DFT results

Compound	Symmetry	System	Functional	Remark	Result	expt.
cesium copper titanium selenide (CsCu₃TiSe₄)	P2₁/m, #11	temperature: 300, mass of: Cs, mass: 1.0	Boltzmann equation in r2SCAN, with Cs's mass set to 1	-	mean width of the phonons, as a share of their frequency, at 300 K by the Boltzmann equation in r2SCAN, with one element's mass changed 10 %	-
Sc3In	Pm-3m	(111) surface	DFT-r2SCAN	-	surface energy 1.2 J/m²	-
holmium tungsten oxide (Ho₆WO₁₂)	R3̄, #148	-	DFT-HSE06	4f moments left out	magnetic moment 0.0 μB per atom	-
niobium boride (Nb₂B₃)	Cmcm, #63	-	DFT-r2SCAN	-	resistivity at 300 K of a square wire 8 nm wide in r2SCAN, with any correction for spin-orbit coupling 18.5 μΩ cm; Drude lifetime of the electrons at 300 K in r2SCAN, with any correction for spin-orbit coupling 12.8 fs; phonon-limited resistivity at 77 K by Ziman's formula in r2SCAN, with any correction for spin-orbit coupling 0.83 μΩ cm; plasma energy in r2SCAN, with any correction for spin-orbit coupling 5.67 eV; rise of the phonon-limited resistivity with temperature at 300 K in r2SCAN, with any correction for spin-orbit coupling 0.458 % per K; ratio of the highest to the lowest resistivity by direction 1.82	-
hafnium oxide	P4₂/mnm, #136	temperature: 300	Boltzmann equation in PET-MAD, on a structure that the potential relaxed and DFT didn't	-	share of the lattice thermal conductivity that is tunnelling between modes at 300 K by the Boltzmann equation in a learned potential 0.97 %; share of the heat-carrying phonons' scattering that is by four-phonon collisions at 300 K by the Boltzmann equation in a learned potential 4.6 %; free path beyond which half of the heat is carried at 300 K by the Boltzmann equation in a learned potential 41.4 nm; lattice thermal conductivity along a at 300 K by the Boltzmann equation in a learned potential 21.91 W/(m K); lattice thermal conductivity along b at 300 K by the Boltzmann equation in a learned potential 21.91 W/(m K); lattice thermal conductivity along c at 300 K by the Boltzmann equation in a learned potential 31.13 W/(m K)	HfO2 (monoclinic, P21/c): thermal conductivity = 1.14 W/(m K); HfO2 (phase not stated): thermal conductivity = 1.73 W/(m K) (ceramic, density 9.0 g/cm3)
LaCO	C2/m	-	r2SCAN+rVV10	-	shear modulus 25 GPa; Young's modulus 68 GPa	-
MgTe	F-43m	-	DFT-HSE06	-	theoretical least direct gap 3.33 eV; theoretical band gap with spin-orbit coupling 3.04 eV	band gap = 3.4 eV (zincblende, direct, low temperature), band gap = 3.67 eV (2 K)
Fe6CoSi	R-3m	-	DFT-r2SCAN	-	density 7.64 g/cm³; energy above competing phases 22 meV/atom; cohesive energy 4.83 eV/atom; states at Fermi level 0.48 per eV per atom	-
hafnium zirconium selenide (HfZr₂Se₆)	P3̄m1, #164	-	DFT-HSE06	-	theoretical band gap 0.9 eV	-
DyMgAl intermetallic	P6̄2m, #189	(213̄1)-oriented surface	DFT-r2SCAN	-	surface energy 1.3 J/m²	-
MnAu₄ intermetallic	I4/m, #87	(301)-oriented surface	DFT-r2SCAN	-	work function 4.7 eV	-
MgGeO3	Pbca	-	DFT (LDA)	-	magnetic moment 0.0 μB per atom	-
Y₄Sb₃S	R3̄m, #166	-	r2SCAN+rVV10	-	formation energy -1.6 eV per atom	-
hafnium selenide (Hf₂Se₃)	Cc, #9	(001)-oriented surface	DFT-r2SCAN	-	surface energy 0.7 J/m²	-
Sb₄Te₃	R3̄m, #166	-	r2SCAN+rVV10	-	formation energy -0.1 eV per atom	-
gadolinium palladium silicide (GdPdSi₃)	P2/m, #10	-	r2SCAN+rVV10	-	magnetic moment 0.0 μB per atom	-